Q: What does HSE06 give for CdPbSeTe [R3m, #160] (-1.5% isotropic strain within the (0001) plane)?
A: The computed bandgap is 0.4 eV.

Q: What does SCAN give for GeSi7 [P-43m, #215]?
A: The computed bandgap is 0.6 eV.

Task: estimate the HSE06@PBE result for AlGa3N4 [P3m1, #156] (-0.75% axial strain in the [0001] direction).
Answer: computed bandgap 3.5 eV
Experimentally, Al0.25Ga0.75N (alloy) has an optical gap of 4.2 eV (film, nanostructure, 10 K, approximate absorption edge, waveguide layer in GaN quantum dot heterostructure, photoluminescence excitation).

Task: estimate the PBEsol result for hexagonal WC [P-6m2] (at 10 GPa).
Answer: computed bandgap 0.0 eV
As measured, WC (P-6m2) at ambient pressure has a band gap of 0 eV (a metal, no gap).

Q: What does PW91 give for AlC4SiW6 [P-6m2, #187] (lattice parameters set to Ti6AlSiC4 values)?
A: The computed bandgap is 0.0 eV.

Task: estimate the r²SCAN result for AlAsBN [R3m, #160] (-1.5% isotropic strain within the (10-10) plane).
Answer: computed bandgap 0.4 eV

Q: What does PBE give for C2HfTa [R-3m, #166] (+1.6% axial strain in the [1-100] direction)?
A: The computed bandgap is 0.0 eV.

Task: estimate the PBE0 result for Cu2HgSiTe4 [Fmm2, #42].
Answer: computed bandgap 1.5 eV

Task: estimate the PBEsol result for BST 50/50 [P4mm, #99] (-0.8% axial strain in the [110] direction).
Answer: computed bandgap 1.8 eV
In experiments on Ba0.5Sr0.5TiO3 (alloy, Pm-3m), the optical gap is 3.2 eV (film, spin-coated at 8000 rpm on Si, annealed at 850 C, Tauc plot from reflectance).

Task: estimate the GW (G0W0@PBE) result for Al4SSeTe2 [P3m1, #156].
Answer: computed bandgap 1.6 eV

Q: What does PBE+rVV10L give for Bi2SbSe3 [P3m1]?
A: The computed bandgap is 0.0 eV.

Q: What does PBE give for O3-sodium cobalt oxide [R-3m, #166]?
A: The computed bandgap is 0.9 eV.

Q: What does PBE give for Cs2F4Hg [I4/mmm, #139] (under 2 GPa)?
A: The computed bandgap is 2.1 eV.

Task: estimate the GW (G0W0@LDA) result for CdS2Zn [P3m1, #156] (-3% isotropic strain within the (11-20) plane).
Answer: computed bandgap 2.6 eV

Q: What does rVV10 give for AsBrInTl [Fmmm, #69] (-2% isotropic strain within the (100) plane)?
A: The computed bandgap is 0.0 eV.

Q: What does PBE+D3(BJ) give for Janus SnSSe [P3m1] (-0.8% biaxial strain in the (0001) plane)?
A: The computed bandgap is 0.8 eV.
In experiments on SnSSe (alloy, P-3m1), the band gap is 1.59 eV (nanostructure, diffuse reflectance).